Computed values

tetragonal RuHfSr$_2$O$_6$ [I4/m] was studied in SevenNet-0 (machine-learned potential), where its ΔE$_f$ equals -2.60 eV/atom.
In3AlO6 [R3] (-1.2% biaxial strain in the (0001) plane) was studied in PBE, where its E$_{strained}$ − E$_{unstrained}$ equals 4.083 meV per atom and its avg. in-plane stress (+ = tension) equals -4.356 GPa.
rock-salt zirconium carbide (at 10 GPa) was studied in LDA, where its theoretical band gap equals 0.00 eV.
SnSi11 [P3m1] was studied in MACE-MPA-0 (machine-learned potential) (remark: without LO-TO splitting), where its ω$_{max}$(Γ) equals 423 1/cm.
Within mBJ, AlSb [F-43m] (+1.5% biaxial strain in the (110) plane) is found to have a harmonic mean of the directional hole effective masses of 0.215 m0. When unstrained AlSb (F-43m) is measured, the hole mass is 0.4 m_e (mean value).
InAlO3 [R32] was studied in r2SCAN (remark: doubtful: it includes the strain energy of another functional's geometry), where its ΔE$_f$ equals -2.52 eV/atom.
Within LDA, Ge3Si3N8 [R3] (-0.8% biaxial strain in the (0001) plane) is found to have a volume per atom of 10.2 Å³ per atom.
monoclinic ordered AlP$_{0.25}$As$_{0.5}$Sb$_{0.25}$ [Cm] was studied in PBEsol, where its ⟨d$_{NN}$⟩ (Al site, 4-fold coordination) equals 2.492 Å.
monoclinic VTaSe$_5$ [C2/m] was studied in PBEsol, where its calculated density equals 4.146 g/cm3, its mean nearest-neighbour (NN) spacing equals 2.358 Å, its unit-cell parameter a equals 13.25 Å, its lattice constant b equals 7.083 Å, its unit cell dimension c equals 12.04 Å and its ∠(a, c) of the conventional cell equals 117.3 degrees.
Within PET-OMat-S (machine-learned potential), orthorhombic Al$_8$Co$_2$MgCa [Cmmm] is found to have a volume per atom of 17.9 Å³ per atom.
Within r2SCAN, tetragonal AlFeLa$_2$O$_6$ [P4/mmm] (at 20 GPa) (remark: doubtful) is found to have a magnetic moment per atom of 0.23 μB per atom.
Within PBEsol, TiNbMo2N4 [Cm] is found to have a volume per atom of 9.9 Å³ per atom.
Within PBE, tetragonal hafnium silicate [I4$_1$md] is found to have a volume per atom of 10.4 Å³ per atom. Experiment gives HfSiO4 (I41/amd) a volume of 10.73 Å³/atom (diffraction).
Pb₃SSeTe [Imm2, no. 44] was studied in PBE, where its electron effective mass equals 0.58 m0.
Within GFN1-xTB (tight binding), tetragonal Ni$_2$CoSi$_6$ [I4/mmm] (at 6 GPa) is found to have a volume per atom of 13.8 Å³ per atom.
B2 CoAl [Pm-3m] (on the lattice of CoFe) was studied in PBE (remark: without LO-TO splitting), where its ω$_{max}$(Γ) equals 331 1/cm.
Within PET-OMat-S+D3(BJ) (machine-learned potential), fluorite cadmium fluoride [Fm-3m] (+1.6% biaxial strain in the (111) plane) is found to have a volume per atom of 13.7 Å³ per atom. Experimentally, unstrained CdF2 (Fm-3m) has a volume of 13.03 Å³/atom (diffraction).
monoclinic Ti$_4$CN$_3$ [C2/m] (+1.6% uniaxial strain along [100]) was studied in LDA, where its volume per atom equals 9.4 Å³ per atom.
Within PBE+U, Gd4Cu5P7 [I-42m] is found to have a magnetic moment per atom of 1.77 μB per atom.
rhombohedral Sn$_3$CuAu$_2$ [R-3c] (at 3 GPa) was studied in PET-MAD-S 1.6 (machine-learned potential), where its volume per atom equals 20.9 Å³ per atom.
Within SevenNet-0 (machine-learned potential), cubic calcium metavanadate [Fm-3m] is found to have a bulk modulus B of 187 GPa. Experimentally, CaV2O6 (C2/m) has a bulk modulus of 49.1 GPa (powder, high-pressure synchrotron X-ray diffraction).
Within SevenNet-0 (machine-learned potential), monoclinic ordered Hf$_{0.5}$Ti$_{0.5}$GeSi [C2] (+1.6% uniaxial strain along [001]) is found to have an E$_{strained}$ − E$_{unstrained}$ of 2.127 meV per atom and a uniaxial stress (tension positive) of 2.647 GPa.
monoclinic Sn$_3$VO$_8$ [P2] was studied in PBE+U, where its max. atomic spin moment m$_s$ equals 1.002 μ_B.
Ni [I4/mmm] was studied in PBE, where its calculated density equals 8.935 g/cm3, its mean nearest-neighbour (NN) spacing equals 2.427 Å, its unit-cell parameter a equals 2.911 Å, its unit cell dimension c equals 2.574 Å and its ⟨d$_{NN}$⟩ (Ni site, 14-fold coordination) equals 2.587 Å. In the lab, Ni (fcc, Fm-3m) shows a density of 8.9 g/cm³ (298 K).